First-principles data

At the r2SCAN+D3(BJ) level, an ultrathin sheet of MgSnSi2O6 in R3, no. 146 (3 layers) (remark: doubtful) shows an electron affinity of 0.71 eV.
At the HSE06 level, a (11-20) slab of iridium monoboride (IrB) in P-6m2, no. 187 (10.6 Å film) shows a calculated band gap of 0.00 eV.
According to WC, Zr3Fe2Cu(101) surface in P4/mmm, no. 123 (8.9 Å film) has a work function of 3.80 eV.
According to HSE06, Mg3Hf3Zr(0001) surface in P63/m, no. 176 (12.3 Å film) (remark: doubtful: it includes the strain energy of another functional's geometry) has a surface energy of 1.38 J/m².
According to r²SCAN, ZrRhCuSi2 in I-4m2, no. 119 has a density of states within about 0.4 eV of the Fermi level of 0.457 states/eV per atom.
At the PET-MAD-S 1.6 (machine-learned potential) level, La3Ta2N6 in I4/mmm, no. 139 shows a volume of 15.2 Å³ per atom. Experiment gives it a volume of 15.38 Å³/atom (293 K, diffraction).
At the r²SCAN level, Ge-site Pd in Cr3Ge in Pm-3n, no. 223 (25% Pd) shows a density of states within about 0.4 eV of the Fermi level of 0.782 states/eV per atom.
At the HSE06 level, CaSn2S5 in P-1, no. 2 shows a formation energy of -0.82 eV per atom.
According to mTASK, MgMn2O8 in P-3m1, no. 164 has an electron effective mass of 3.40 electron masses.
According to vdW-DF-cx, a neutral Mo vacancy defect in ZrMoAl6 in P4/mmm, no. 123 (32-atom cell) has a density of states within about 0.4 eV of the Fermi level of 0.319 states/eV per atom.
At the rVV10 level, a neutral Pb vacancy in PbN2S2 in P212121 (40-atom cell, from the pure elements) shows a formation energy of 2.88 eV.
At the HLE16 level, the (100) surface of Ga3Al2P5 in C2 (17.2 Å film) shows an ionization energy of 5.91 eV.